First-principles data

FePb2TaO6 (Fm-3m); GGA-PBE; largest spin moment on one atom: 4.017 μB; vs observed: FePb2TaO6 (alloy, R3m): ordered moment = 3.08 μB (for Fe, 10 K, neutron powder diffraction)
Co2FeAl (P4/mmm), (110) surface, 4.0 Å film; GGA-PBE; density of states within about 0.2 eV of the Fermi level: 1.182 states/eV per atom; spin polarisation near the Fermi level: -54.25 %; largest spin moment on one atom: 2.749 μB
WMoSe2Te2 (Pm); PET-OMat-S+D3(BJ) (machine-learned potential); bulk modulus: 50 GPa
ScGaAl2O6 (R3), neutral vacant scandium site (VSc), 40-site supercell; GGA-PBEsol; mean outward shift of the defect site's first shell of neighbours: 0.153 Å; largest shift of a host atom: 0.201 Å
ScAlN2 (P4/mmm), (110) slab, film thickness 4.3 Å; GGA-PBE; surface energy: 1.0 J/m2
Ti3MoN2 (Imm2); r²SCAN; lattice constant a: 4.171 Å; lattice constant b: 4.175 Å; lattice constant c: 8.593 Å; density: 5.939 g/cm³; mean distance to the nearest neighbour: 2.026 Å; shortest distance between two atoms: 1.983 Å
Si5C3Ge2 (P3m1), neutral silicon on the carbon site (SiC) (site 2 of 3), 30-site supercell; GGA-PBE; mean outward shift of the defect site's first shell of neighbours: 0.292 Å; largest shift of a host atom: 0.514 Å
Mg2SnSiN4 (I-4), oxygen atom occupying a nitrogen lattice site (ON), 1 out of 16; GGA-PBE (remark: doubtful: the moment doesn't fit the electron count, so bands are partly filled on this k-mesh); calculated widest gap near the Fermi level: 1.339 eV; calculated gap between filled and empty levels: 0.000 eV
YNbO4 (P21), neutral vacant niobium site (VNb), 24-site supercell; r²SCAN; net spin moment of the cell: 1 μB; largest spin moment on one atom: 0.561 μB
GaNbS2Se2 (Pm), 2D slab, 2-layer slab; SevenNet-l3i5+D3(BJ) (machine-learned potential); cleavage energy: 0.5 J/m2
ScSe, (001)-cut slab, thickness of about 8 Å, with substitution of the outermost Sc by Mn; GGA-PBEsol; net magnetic moment: 1.5 μB/atom
AgGaAsBr (Cc), (010) slab, film thickness 8.3 Å; WC; electron affinity: 3.7 eV
YScB4 (Pmmm); MACE-MPA-0 (machine-learned potential); energy of mixing from YB2 and ScB2 in the P6/mmm structure: 36.38 meV/atom
InGa2As3 (Imm2), (100) slab, film thickness 8.2 Å; GGA-PBE; electron affinity: 3.9 eV
NbTe4 (P4/mcc); GGA-PBE; shear modulus (Hill average): 20.35 GPa; Young's modulus (Hill average): 50.62 GPa; elastic constant C11: 70.24 GPa; elastic constant C12: 15.44 GPa; elastic constant C13: 11.03 GPa; elastic constant C33: 80.87 GPa
Ta3Te4S2, sheet; DFT-LDA; density of states within about 0.4 eV of the Fermi level: 0.525 states/eV per atom